BEEF-vdW run on In₃Ni₂ in No. 71 finished: V/N = 19.3 Å^3/atom; vs measured: In3Ni2 (P-3m1): volume = 17.65 Å³/atom (diffraction)
HSE06 hybrid DFT run on Bi₂Ga₃InP₂ in No. 6 finished: V/N = 26.9 Å^3/atom
SOGGA run on CrCuO₆Sc₂ in No. 12 (remark: doubtful) finished: V/N = 10.6 Å^3/atom
SevenNet-0+D3(BJ) (machine-learned potential) run on CuSiO3 in Pmma, -1% biaxial strain in the (001) plane (remark: not the ground state) finished: V/N = 11.3 Å^3/atom; vs measured: unstrained CuSiO3 (R-3): volume = 15.50 Å³/atom (diffraction)
AM05 run on Cd₃Ga₂ in No. 164 finished: V/N = 21.5 Å^3/atom
TM run on BaFNaS in No. 129 finished: V/N = 22.1 Å^3/atom
DFT (PBEsol) run on AgAl₃Mn₂ in No. 123 finished: V/N = 13.7 Å^3/atom
vdW-DF2 run on AuZr in No. 63 finished: V/N = 22.2 Å^3/atom